Computed values

crystal & space group & system & theory & remark & result & observed \\
\hline
BaZrO3 & I4/mcm & - & AM05 & - & computed bandgap energy 3.11 eV & BaZrO3 (perovskite, Pm-3m): band gap = 5.0 eV (powder, optical spectroscopy) \\
Sc$_3$Pd$_2$GaSn$_3$ & P-6, hexagonal & lattice parameters set to Sc$_3$Pd$_2$Al$_3$Ga values & vdW-DF-C09 & - & DOS within ~0.2 eV of E$_F$ 0.435 states/eV per atom & - \\
UTcC$_2$ & Pnma, orthorhombic & +3% [001]/[100] shear strain & HSE06 & - & computed bandgap energy 0.00 eV & - \\
YSb2O4Cl & P4/mmm & - & HSE12 & - & computed bandgap energy 1.92 eV & - \\
Ba$_3$SrTa$_2$O$_9$ & P-3m1, trigonal & - & PBEsol & - & elastic stiffness c33 102.1 GPa; elastic stiffness c44 52.28 GPa; ν (Hill average) 0.283; v$_L$ (polycrystal) 4.827 km/s; transverse sound velocity v$_t$ of the polycrystalline aggregate 2.656 km/s; Debye characteristic temperature from elastic data 354.1 K & - \\
Fe5Si & P-3m1 & +1% biaxial strain in the (0001) plane & LDA & - & DOS within ~0.2 eV of E$_F$ 1.000 states/eV per atom; spin polarization near the Fermi level 6.08 %; maximum spin magnetic moment on a single atom 2.284 Bohr magnetons & - \\
RuIr & P-3m1, trigonal & (0001)-plane biaxial strain: -3%, cell clamped out of plane & SCAN & - & average v$_F$ 5.977 10⁵ m/s; E$_{strain}$ 76.87 meV per atom; average in-plane stress (tensile positive) -33.43 GPa & - \\
monoclinic yttrium oxide & C2/m, monoclinic & pressure: 20 GPa & r²SCAN & - & longest O–neighbour distance in the first coordination sphere 2.541 Å; relative change in volume ΔV/V$_0$ -10.54 % & - \\
ZrRhPdCu & Pmmm & - & LDA & - & mean atomic volume 14.4 Å^3/atom & - \\
Li$_2$AlH$_5$ & P4/mmm, tetragonal & - & r2SCAN+SOC & - & hole eff. mass (directional harmonic avg.) 0.798 m_e & - \\
CaLa$_2$Ag$_6$ & P6/mmm, hexagonal & -2.4% uniaxial deformation along [11-20] & r²SCAN & - & mean atomic volume 24.4 Å^3/atom & - \\
C2H10N2O5 & P21212 & +0.8% biaxial strain in the (100) plane & rVV10 & - & mean atomic volume 8.2 Å^3/atom & unstrained C2H10N2O5 (P21212): volume = 8.30 Å³/atom (diffraction) \\
Mg$_2$Ga$_6$N & Fm-3m, cubic & - & PBEsol & - & elastic stiffness c11 42.97 GPa; elastic stiffness c12 53.21 GPa; elastic stiffness c44 0.98 GPa & - \\
BaCaCu$_4$O$_6$ & Pmm2, orthorhombic & - & MACE-MPA-0 (machine-learned potential) & - & mean atomic volume 14.2 Å^3/atom & - \\
Ti$_2$As & Pnma, orthorhombic & - & LDA & - & DOS within ~0.4 eV of E$_F$ 0.865 states/eV per atom & - \\
BaPtBiO$_6$ & P-31c, trigonal & - & TM & doubtful: it includes the strain energy of another functional's geometry & E$_{form}$ -1.28 eV atom⁻¹ & - \\
ScPtCuIn & F-43m, cubic & - & LDA & - & E$_{form}$ -0.68 eV atom⁻¹ & - \\
Ga$_2$In$_2$P$_3$As & Cmm2, orthorhombic & atomic ordering with Cmm2 symmetry & PET-OMAD-S (machine-learned potential) & - & mean atomic volume 23.3 Å^3/atom & - \\
RbKBa$_2$P$_2$ & P-4m2, tetragonal & - & PBEsol & - & elastic stiffness c33 47.96 GPa; elastic stiffness c44 8.00 GPa; ν (Hill average) 0.311; v$_L$ (polycrystal) 3.388 km/s; transverse sound velocity v$_t$ of the polycrystalline aggregate 1.775 km/s; Debye characteristic temperature from elastic data 178.1 K & - \\
Ag2Te2Se & C2/m & - & revTPSS & doubtful: it includes the strain energy of another functional's geometry & E$_{form}$ 0.07 eV atom⁻¹ & - \\
α-Sr$_2$VO$_4$ & I4/mmm, tetragonal & biaxial ε$_∥$ = -1.5%, (001) plane & PBEsol & - & DOS within ~0.2 eV of E$_F$ 0.267 states/eV per atom; spin polarization near the Fermi level 80.40 %; maximum spin magnetic moment on a single atom 0.767 Bohr magnetons; E$_{strain}$ 5.658 meV per atom; average in-plane stress (tensile positive) -4.890 GPa & - \\
V$_3$NbAl$_2$N$_2$ & P3m1, trigonal & - & rSCAN & doubtful: it includes the strain energy of another functional's geometry & E$_{form}$ -0.85 eV atom⁻¹ & - \\
MoRu$_5$ & Cmmm, orthorhombic & - & r²SCAN & - & E$_{form}$ 0.07 eV atom⁻¹ & - \\
ScBr3 & P63/m & - & MS0 & - & mean atomic volume 36.4 Å^3/atom & - \\
Hf$_2$TiRu & P4/mmm, tetragonal & biaxial ε$_∥$ = +0.75%, (001) plane & TPSS & - & mean atomic volume 18.2 Å^3/atom & - \\
ordered Ba$_{0.8}$Ca$_{0.2}$Te & R-3m, rhombohedral & - & GW (G0W0 from HSE06) & - & computed minimum vertical band gap 3.183 eV & - \\
ordered Ga$_{0.625}$Al$_{0.375}$As & R3m, rhombohedral & -0.5% uniaxial deformation along [11-20] & r²SCAN & - & hole eff. mass (directional harmonic avg.) 0.199 m_e; E$_{strain}$ 0.239 meV per atom; σ (uniaxial, tension positive) -0.617 GPa & - \\
Y3Tl & Pm-3m & - & PBEsol & - & E$_{form}$ -0.25 eV atom⁻¹ & - \\
Cs$_2$TiF$_2$Br$_4$ & C2/m, monoclinic & - & r²SCAN & - & mean atomic volume 32.8 Å^3/atom & - \\
Pb$_3$Hg$_3$S$_2$Te$_4$ & P3m1, trigonal & - & PET-MAD-S 1.6 (machine-learned potential) & without LO-TO splitting & highest phonon wavenumber at q = 0 (without LO–TO splitting) 211 1/cm & - \\
NbZn$_2$In & P4/mmm, tetragonal & - & PBEsol & - & DOS within ~0.2 eV of E$_F$ 0.242 states/eV per atom; average v$_F$ 6.720 10⁵ m/s; VRH shear modulus G 75.87 GPa; Young's modulus (Voigt–Reuss–Hill average) 190.2 GPa; elastic stiffness c11 219.0 GPa; elastic stiffness c12 96.19 GPa & - \\
Ti5In2 & C2/m & -2% uniaxial strain along [001] & PBEsol & - & mean atomic volume 17.5 Å^3/atom & - \\